First-principles data

Within Boltzmann equation in the hybrid HSE06, ZrSnO4 in Cmmm (temperature: 300) is found to have an average κL at room temperature (HSE06, BTE) of 30.17 W/m·K, a lattice thermal conductivity along the least conductive direction at room temperature (BTE, HSE06) of 24.19 W/m·K, a max/min LTC anisotropy at room temperature (DFT-HSE06 + BTE) of 1.68, a mean frequency-normalised phonon linewidth at room temperature from HSE06 Boltzmann transport of 1.27 % and a HSE06 BTE fraction of phonon thermal conductivity arising from intermode tunneling at room temperature of 1.00 %.

Within Boltzmann equation in the hybrid HSE06, Ta3LaO6 in #182 (temperature: 300) is found to have an average κL at room temperature (HSE06, BTE) of 27.35 W/m·K, a lattice thermal conductivity along the least conductive direction at room temperature (BTE, HSE06) of 8.02 W/m·K, a max/min LTC anisotropy at room temperature (DFT-HSE06 + BTE) of 4.62, a mean frequency-normalised phonon linewidth at room temperature from HSE06 Boltzmann transport of 0.46 % and a HSE06 BTE fraction of phonon thermal conductivity arising from intermode tunneling at room temperature of 1.10 %.

Within Boltzmann equation in the hybrid HSE06, AlBe3AgO5 in #160 (temperature: 300) is found to have an average κL at room temperature (HSE06, BTE) of 64.50 W/m·K, a HSE06 lattice thermal conductivity along the least conductive direction at room temperature of 15.67 W/m·K, a ratio of the largest to the smallest principal lattice thermal conductivity at room temperature calculated with the HSE06 hybrid functional of 5.7, a mean relative phonon linewidth at room temperature (HSE06) of 0.5 % and a HSE06 BTE fraction of phonon thermal conductivity arising from intermode tunneling at room temperature of 0.00 %.

ZnSnN2 in P-4m2 (temperature: 300) was studied in Boltzmann equation in the hybrid HSE06, where its average κL at room temperature (HSE06, BTE) equals 60.66 W/m·K, its lattice thermal conductivity along the least conductive direction at room temperature (BTE, HSE06) equals 50.71 W/m·K, its max/min LTC anisotropy at room temperature (DFT-HSE06 + BTE) equals 1.29, its mean frequency-normalised phonon linewidth at room temperature from HSE06 Boltzmann transport equals 0.38 % and its HSE06 BTE fraction of phonon thermal conductivity arising from intermode tunneling at room temperature equals 0.13 %.

Mo2BiLu3O12 in #13 (temperature: 300) was studied in Boltzmann equation in the hybrid HSE06, where its average κL at room temperature (HSE06, BTE) equals 2.50 W/m·K, its lattice thermal conductivity along the least conductive direction at room temperature (BTE, HSE06) equals 2.26 W/m·K, its max/min LTC anisotropy at room temperature (DFT-HSE06 + BTE) equals 1.17, its mean frequency-normalised phonon linewidth at room temperature from HSE06 Boltzmann transport equals 3.68 % and its HSE06 BTE fraction of phonon thermal conductivity arising from intermode tunneling at room temperature equals 24.20 %.

Within Boltzmann equation in the hybrid HSE06, Ag2In2Te3Se in C2 (temperature: 300) is found to have an average κL at room temperature (HSE06, BTE) of 1.63 W/m·K, a lattice thermal conductivity along the least conductive direction at room temperature (BTE, HSE06) of 1.60 W/m·K, a max/min LTC anisotropy at room temperature (DFT-HSE06 + BTE) of 1.06, a mean frequency-normalised phonon linewidth at room temperature from HSE06 Boltzmann transport of 4.52 % and a HSE06 BTE fraction of phonon thermal conductivity arising from intermode tunneling at room temperature of 4.80 %.

Within Boltzmann equation in the hybrid HSE06, CrF2 in #14 (temperature: 300) (remark: without scattering by spins) is found to have an average κL at room temperature (HSE06, BTE) of 5.64 W/m·K, a HSE06 lattice thermal conductivity along the least conductive direction at room temperature of 2.06 W/m·K and a ratio of the largest to the smallest principal lattice thermal conductivity at room temperature calculated with the HSE06 hybrid functional of 4.7.

PtMgTeO6 in #102 (temperature: 300) was studied in Boltzmann equation in the hybrid HSE06, where its average κL at room temperature (HSE06, BTE) equals 34.73 W/m·K, its lattice thermal conductivity along the least conductive direction at room temperature (BTE, HSE06) equals 30.94 W/m·K, its max/min LTC anisotropy at room temperature (DFT-HSE06 + BTE) equals 1.37, its mean frequency-normalised phonon linewidth at room temperature from HSE06 Boltzmann transport equals 0.61 % and its HSE06 BTE fraction of phonon thermal conductivity arising from intermode tunneling at room temperature equals 0.76 %.

ZnGa2GeN4 in Pmn21 (temperature: 300, grain: 1000) was studied in Boltzmann equation in the hybrid HSE06, where its average κL at room temperature (HSE06, BTE) equals 92.24 W/m·K, its lattice thermal conductivity along the least conductive direction at room temperature (BTE, HSE06) equals 90.60 W/m·K, its max/min LTC anisotropy at room temperature (DFT-HSE06 + BTE) equals 1.05, its mean frequency-normalised phonon linewidth at room temperature from HSE06 Boltzmann transport equals 0.45 %, its HSE06 BTE fraction of phonon thermal conductivity arising from intermode tunneling at room temperature equals 0.26 % and its direction-averaged κL for 1000 nm grains at room temperature from the HSE06 phonon BTE equals 56.07 W/m·K.

chalcopyrite BeCN2 (temperature: 300, grain: 20) was studied in Boltzmann equation in the hybrid HSE06, where its average κL at room temperature (HSE06, BTE) equals 507.12 W/m·K, its lattice thermal conductivity along the least conductive direction at room temperature (BTE, HSE06) equals 497.87 W/m·K, its max/min LTC anisotropy at room temperature (DFT-HSE06 + BTE) equals 1.06, its mean frequency-normalised phonon linewidth at room temperature from HSE06 Boltzmann transport equals 0.07 %, its HSE06 BTE fraction of phonon thermal conductivity arising from intermode tunneling at room temperature equals 0.18 % and its orientation-averaged phonon thermal conductivity at room temperature for a crystallite size of 20 nm, calculated with the HSE06 hybrid functional equals 45.1 W/m·K.

CsCuO in I4/mmm (temperature: 300) was studied in Boltzmann equation in the hybrid HSE06, where its average κL at room temperature (HSE06, BTE) equals 0.87 W/m·K, its lattice thermal conductivity along the least conductive direction at room temperature (BTE, HSE06) equals 0.86 W/m·K, its max/min LTC anisotropy at room temperature (DFT-HSE06 + BTE) equals 1.05, its mean frequency-normalised phonon linewidth at room temperature from HSE06 Boltzmann transport equals 4.40 % and its HSE06 BTE fraction of phonon thermal conductivity arising from intermode tunneling at room temperature equals 17.00 %.

delafossite CuAlO2 in R-3m (temperature: 300) was studied in Boltzmann equation in the hybrid HSE06, where its average κL at room temperature (HSE06, BTE) equals 60.74 W/m·K, its lattice thermal conductivity along the least conductive direction at room temperature (BTE, HSE06) equals 52.94 W/m·K, its max/min LTC anisotropy at room temperature (DFT-HSE06 + BTE) equals 1.44, its mean frequency-normalised phonon linewidth at room temperature from HSE06 Boltzmann transport equals 0.87 % and its HSE06 BTE fraction of phonon thermal conductivity arising from intermode tunneling at room temperature equals 0.24 %. In the lab, CuAlO2 (R-3m) shows a thermal conductivity of 3.5 W/(m K) (delafossite, 298 K, bulk material).

Within Boltzmann equation in the hybrid HSE06, Ga2Sc2Sr3BaO10 in #1 (temperature: 300) is found to have an average κL at room temperature (HSE06, BTE) of 2.41 W/m·K, a lattice thermal conductivity along the least conductive direction at room temperature (BTE, HSE06) of 2.24 W/m·K, a max/min LTC anisotropy at room temperature (DFT-HSE06 + BTE) of 1.13, a mean relative phonon linewidth at room temperature (HSE06) of 3.7 % and a HSE06 BTE fraction of phonon thermal conductivity arising from intermode tunneling at room temperature of 23.86 %.

Within Boltzmann equation in the hybrid HSE06, ThMgAsN in P4/nmm (temperature: 300) is found to have an average κL at room temperature (HSE06, BTE) of 11.00 W/m·K, a HSE06 lattice thermal conductivity along the least conductive direction at room temperature of 2.62 W/m·K, a ratio of the largest to the smallest principal lattice thermal conductivity at room temperature calculated with the HSE06 hybrid functional of 5.8, a mean relative phonon linewidth at room temperature (HSE06) of 1.0 % and a HSE06 BTE fraction of phonon thermal conductivity arising from intermode tunneling at room temperature of 0.91 %.

CuNaO2 in #12 (temperature: 300) was studied in Boltzmann equation in the hybrid HSE06, where its average κL at room temperature (HSE06, BTE) equals 16.57 W/m·K, its lattice thermal conductivity along the least conductive direction at room temperature (BTE, HSE06) equals 4.14 W/m·K, its max/min LTC anisotropy at room temperature (DFT-HSE06 + BTE) equals 9.16, its mean frequency-normalised phonon linewidth at room temperature from HSE06 Boltzmann transport equals 2.16 % and its HSE06 BTE fraction of phonon thermal conductivity arising from intermode tunneling at room temperature equals 1.63 %.

WLiOF4 in #85 (temperature: 300) was studied in Boltzmann equation in the hybrid HSE06 (remark: without scattering by spins), where its average κL at room temperature (HSE06, BTE) equals 1.49 W/m·K, its lattice thermal conductivity along the least conductive direction at room temperature (BTE, HSE06) equals 0.92 W/m·K and its max/min LTC anisotropy at room temperature (DFT-HSE06 + BTE) equals 2.88.

Al2GeO5 in #15 (temperature: 300) was studied in Boltzmann equation in the hybrid HSE06, where its average κL at room temperature (HSE06, BTE) equals 15.76 W/m·K, its HSE06 lattice thermal conductivity along the least conductive direction at room temperature equals 14.9 W/m·K, its max/min LTC anisotropy at room temperature (DFT-HSE06 + BTE) equals 1.17, its mean frequency-normalised phonon linewidth at room temperature from HSE06 Boltzmann transport equals 1.11 % and its HSE06 BTE fraction of phonon thermal conductivity arising from intermode tunneling at room temperature equals 3.74 %.

Ta2O5 in #59 (temperature: 300) was studied in Boltzmann equation in the hybrid HSE06, where its average κL at room temperature (HSE06, BTE) equals 11.73 W/m·K, its lattice thermal conductivity along the least conductive direction at room temperature (BTE, HSE06) equals 5.66 W/m·K, its max/min LTC anisotropy at room temperature (DFT-HSE06 + BTE) equals 3.31, its mean frequency-normalised phonon linewidth at room temperature from HSE06 Boltzmann transport equals 2.41 % and its HSE06 BTE fraction of phonon thermal conductivity arising from intermode tunneling at room temperature equals 4.11 %. Experiment gives Ta2O5 (phase not stated) a thermal conductivity of 0.2 W/(m K) (thin film coating, photothermal displacement).

Within Boltzmann equation in the hybrid HSE06, In2CuPS2 in #119 (temperature: 300) is found to have an average κL at room temperature (HSE06, BTE) of 8.41 W/m·K, a lattice thermal conductivity along the least conductive direction at room temperature (BTE, HSE06) of 7.33 W/m·K, a max/min LTC anisotropy at room temperature (DFT-HSE06 + BTE) of 1.22, a mean relative phonon linewidth at room temperature (HSE06) of 2.3 % and a HSE06 BTE fraction of phonon thermal conductivity arising from intermode tunneling at room temperature of 1.13 %.

Within Boltzmann equation in the hybrid HSE06, rutile SnO2 (temperature: 300) is found to have an average κL at room temperature (HSE06, BTE) of 46.92 W/m·K, a lattice thermal conductivity along the least conductive direction at room temperature (BTE, HSE06) of 39.73 W/m·K, a max/min LTC anisotropy at room temperature (DFT-HSE06 + BTE) of 1.54, a mean frequency-normalised phonon linewidth at room temperature from HSE06 Boltzmann transport of 0.69 % and a HSE06 BTE fraction of phonon thermal conductivity arising from intermode tunneling at room temperature of 0.36 %. As measured, it has a thermal conductivity of 0.311 W/(cm K) (ceramic, 315 K, 98 wt% SnO2, bulk density 6.5 g/cm3).

WO2 in #4 (temperature: 300) was studied in Boltzmann equation in the hybrid HSE06, where its average κL at room temperature (HSE06, BTE) equals 31.76 W/m·K, its lattice thermal conductivity along the least conductive direction at room temperature (BTE, HSE06) equals 26.20 W/m·K, its max/min LTC anisotropy at room temperature (DFT-HSE06 + BTE) equals 1.46, its mean frequency-normalised phonon linewidth at room temperature from HSE06 Boltzmann transport equals 0.49 % and its HSE06 BTE fraction of phonon thermal conductivity arising from intermode tunneling at room temperature equals 0.47 %.

Within Boltzmann equation in the hybrid HSE06, WAlDyO6 in #33 (temperature: 300) is found to have an average κL at room temperature (HSE06, BTE) of 6.52 W/m·K, a lattice thermal conductivity along the least conductive direction at room temperature (BTE, HSE06) of 4.95 W/m·K, a max/min LTC anisotropy at room temperature (DFT-HSE06 + BTE) of 1.59, a mean frequency-normalised phonon linewidth at room temperature from HSE06 Boltzmann transport of 1.51 % and a HSE06 BTE fraction of phonon thermal conductivity arising from intermode tunneling at room temperature of 7.84 %.

BaAs2O6 in P-31m (temperature: 300) was studied in Boltzmann equation in the hybrid HSE06, where its average κL at room temperature (HSE06, BTE) equals 11.65 W/m·K, its HSE06 lattice thermal conductivity along the least conductive direction at room temperature equals 5.15 W/m·K, its ratio of the largest to the smallest principal lattice thermal conductivity at room temperature calculated with the HSE06 hybrid functional equals 2.9, its mean relative phonon linewidth at room temperature (HSE06) equals 1.0 % and its HSE06 BTE fraction of phonon thermal conductivity arising from intermode tunneling at room temperature equals 2.07 %.

CuYO3 in #62 (temperature: 300) was studied in Boltzmann equation in the hybrid HSE06, where its average κL at room temperature (HSE06, BTE) equals 8.52 W/m·K, its HSE06 lattice thermal conductivity along the least conductive direction at room temperature equals 5.23 W/m·K, its ratio of the largest to the smallest principal lattice thermal conductivity at room temperature calculated with the HSE06 hybrid functional equals 2.4, its mean relative phonon linewidth at room temperature (HSE06) equals 1.4 % and its HSE06 BTE fraction of phonon thermal conductivity arising from intermode tunneling at room temperature equals 4.20 %.

Within Boltzmann equation in the hybrid HSE06, CdRh2Se4 in Fd-3m (temperature: 300, grain: 50) is found to have an average κL at room temperature (HSE06, BTE) of 12.50 W/m·K, a lattice thermal conductivity along the least conductive direction at room temperature (BTE, HSE06) of 12.50 W/m·K, a max/min LTC anisotropy at room temperature (DFT-HSE06 + BTE) of 1.00, a mean frequency-normalised phonon linewidth at room temperature from HSE06 Boltzmann transport of 0.71 %, a HSE06 BTE fraction of phonon thermal conductivity arising from intermode tunneling at room temperature of 2.14 % and an orientation-averaged phonon thermal conductivity at room temperature for a crystallite size of 50 nm, calculated with the HSE06 hybrid functional of 3.9 W/m·K.

Within Boltzmann equation in the hybrid HSE06, SnGa2BaO6 in #12 (temperature: 300) is found to have an average κL at room temperature (HSE06, BTE) of 5.92 W/m·K, a HSE06 lattice thermal conductivity along the least conductive direction at room temperature of 4.07 W/m·K, a ratio of the largest to the smallest principal lattice thermal conductivity at room temperature calculated with the HSE06 hybrid functional of 1.9, a mean relative phonon linewidth at room temperature (HSE06) of 2.4 % and a HSE06 BTE fraction of phonon thermal conductivity arising from intermode tunneling at room temperature of 5.12 %.

AlZnSiN3 in #8 (temperature: 300, grain: 20) was studied in Boltzmann equation in the hybrid HSE06, where its average κL at room temperature (HSE06, BTE) equals 67.27 W/m·K, its lattice thermal conductivity along the least conductive direction at room temperature (BTE, HSE06) equals 57.62 W/m·K, its max/min LTC anisotropy at room temperature (DFT-HSE06 + BTE) equals 1.43, its mean frequency-normalised phonon linewidth at room temperature from HSE06 Boltzmann transport equals 0.46 %, its HSE06 BTE fraction of phonon thermal conductivity arising from intermode tunneling at room temperature equals 0.13 % and its orientation-averaged phonon thermal conductivity at room temperature for a crystallite size of 20 nm, calculated with the HSE06 hybrid functional equals 10.6 W/m·K.

beta-Y2Si2O7 (temperature: 300) was studied in Boltzmann equation in the hybrid HSE06, where its average κL at room temperature (HSE06, BTE) equals 9.30 W/m·K, its lattice thermal conductivity along the least conductive direction at room temperature (BTE, HSE06) equals 7.18 W/m·K, its max/min LTC anisotropy at room temperature (DFT-HSE06 + BTE) equals 1.60, its mean frequency-normalised phonon linewidth at room temperature from HSE06 Boltzmann transport equals 1.60 % and its HSE06 BTE fraction of phonon thermal conductivity arising from intermode tunneling at room temperature equals 3.06 %. When it is measured, the thermal conductivity is 5.4 W/(m K) (295 K).

Cu2Sr4O7 in #12 (temperature: 300) was studied in Boltzmann equation in the hybrid HSE06, where its average κL at room temperature (HSE06, BTE) equals 2.11 W/m·K, its lattice thermal conductivity along the least conductive direction at room temperature (BTE, HSE06) equals 1.94 W/m·K, its max/min LTC anisotropy at room temperature (DFT-HSE06 + BTE) equals 1.25, its mean relative phonon linewidth at room temperature (HSE06) equals 3.1 % and its relative coherence contribution to the lattice thermal conductivity at room temperature (HSE06) equals 19 %.

GaAl4As5 in P21 (temperature: 300) was studied in Boltzmann equation in the hybrid HSE06, where its average κL at room temperature (HSE06, BTE) equals 38.19 W/m·K, its lattice thermal conductivity along the least conductive direction at room temperature (BTE, HSE06) equals 36.55 W/m·K, its max/min LTC anisotropy at room temperature (DFT-HSE06 + BTE) equals 1.12, its mean frequency-normalised phonon linewidth at room temperature from HSE06 Boltzmann transport equals 0.30 % and its HSE06 BTE fraction of phonon thermal conductivity arising from intermode tunneling at room temperature equals 0.00 %.

CuLuO2 in #166 (temperature: 300) was studied in Boltzmann equation in the hybrid HSE06, where its average κL at room temperature (HSE06, BTE) equals 27.28 W/m·K, its lattice thermal conductivity along the least conductive direction at room temperature (BTE, HSE06) equals 23.61 W/m·K, its max/min LTC anisotropy at room temperature (DFT-HSE06 + BTE) equals 1.47, its mean frequency-normalised phonon linewidth at room temperature from HSE06 Boltzmann transport equals 1.34 % and its HSE06 BTE fraction of phonon thermal conductivity arising from intermode tunneling at room temperature equals 0.34 %.

delafossite InCuO2 (temperature: 300, grain: 50) was studied in Boltzmann equation in the hybrid HSE06, where its average κL at room temperature (HSE06, BTE) equals 31.95 W/m·K, its lattice thermal conductivity along the least conductive direction at room temperature (BTE, HSE06) equals 26.91 W/m·K, its max/min LTC anisotropy at room temperature (DFT-HSE06 + BTE) equals 1.56, its mean frequency-normalised phonon linewidth at room temperature from HSE06 Boltzmann transport equals 1.14 %, its HSE06 BTE fraction of phonon thermal conductivity arising from intermode tunneling at room temperature equals 0.32 % and its orientation-averaged phonon thermal conductivity at room temperature for a crystallite size of 50 nm, calculated with the HSE06 hybrid functional equals 10.3 W/m·K.